Simulation summary

| formula | symmetry | functional | result | measured |
|---|---|---|---|---|
| Ga2MoO6 | P42/mnm | r²SCAN | calculated least direct gap 1.01 eV | - |
| Ba₂PtTiO₆ | Fm3̄m | HSE | calculated least direct gap 2.48 eV | - |
| LiSbS₂ | R3̄m | HSE | calculated least direct gap 1.51 eV | - |
| BeTe | P4₂/mnm | HSE | calculated least direct gap 2.90 eV | BeTe (F-43m): smallest direct gap 4.1 eV (298 K) |
| CsSi₈H | P2₁/m | HSE | calculated least direct gap 0.92 eV | - |
| PbCO₃ | P6₃mc | HSE | calculated least direct gap 4.32 eV | PbCO3 (Pnma): band gap 4.4 eV |
| ScNb3O6 | P6322 | r2SCANh | calculated least direct gap 1.91 eV; calculated band gap with spin-orbit coupling 1.86 eV; density 5.91 g/cm³; energy above competing phases -44 meV/atom | - |
| SiO₂ | Ia3̄d | HSE | calculated least direct gap 7.61 eV | SiO2 (P42/mnm): optical gap 8.75 eV (single crystal, 290 K, optical absorption threshold) |